Compound; Symmetry; Case; experiment; Method; Remark; Result
As2CaRu2 (001); No. 139; -; -; r2SCAN; on (001), C nearest to Ca, O to As and Ca; r2SCAN dissociative adsorption energy of CO2 (adjacent fragments) 0.52 eV
IrSbSe4; C2/m; -; -; r2SCAN+rVV10; -; formation enthalpy -0.36 eV atom⁻¹
LiIn; Fd-3m; (111) surface; -; r2SCAN; -; electron work function 3.32 eV
As3Ga5Te3; No. 8; -; -; r2SCAN; -; total magnetic moment per atom 0.00 μB per atom
As3CuGe2 (001); No. 9; -; -; r2SCAN; -; "r²SCAN adsorption energy of H -0.56 eV; r²SCAN adsorption energy of CH3 -0.11 eV; difference in adsorption energy (H minus CH3) at the r2SCAN level -0.45 eV"
Ba3Nb4O12; Im-3m; (100) surface; -; PET-MAD, on structures that it relaxed and DFT didn't; on the Ba3O4 side of (100), with the saddle 0.83 eV below the gas; dissociative adsorption barrier of gas-phase H2O (MLIP, on MLIP-relaxed structures) 0.00 eV
GaPtSr; No. 62; H interstitial defect; -; r2SCAN; -; net cell magnetic moment change ΔM for one added H atom 0.00 μ_B
Hf2N2Ni (001); No. 139; -; -; r2SCAN; on (001), next to Hf and N; "r2SCAN activation energy for dissociation of adsorbed H2 0.84 eV; dissociative adsorption barrier of gas-phase H2 (r2SCAN) 0.752 eV; r2SCAN dissociative adsorption energy of H2 (adjacent fragments) 0.71 eV; energy of the H2 dissociation transition state with the r2SCAN functional 0.75 eV"
Nb48Si15As; P1; -; -; r2SCAN; -; mean atomic volume 17.0 Å³ per atom
O14Pb5Ti5; No. 1; neutral O monovacancy, O-rich; -; r2SCAN+U; -; formation energy E_f 5.24 eV
AlGaSb2 (01-18); No. 160; -; -; r2SCAN+rVV10; -; surface energy γ 0.73 J m⁻²
Zn2MnTa2O8; C2/c; (100) surface; -; r2SCAN+U; -; surface energy γ 0.74 J m⁻²
GeO4Sn; No. 113; -; -; r2SCAN; -; formation enthalpy -1.80 eV atom⁻¹
Cu32N; No. 221; no spin; -; r2SCAN; -; mean atomic volume 11.4 Å³ per atom
antiperovskite InNSc3; -; -; volume = 17.60 Å³/atom (diffraction); r2SCAN; -; mean atomic volume 17.7 Å³ per atom
Cd15Hg8Mg8PbSe32; No. 81; gap: own, wavelength: 589, thickness: 500; -; r2SCAN with independent particles and HSEsol's gap, where absorption reaches 1 per μm; by direct transitions alone, 0.64 eV above the indirect gap; threshold energy hν for an absorption coefficient of 1 per micron 1.66 eV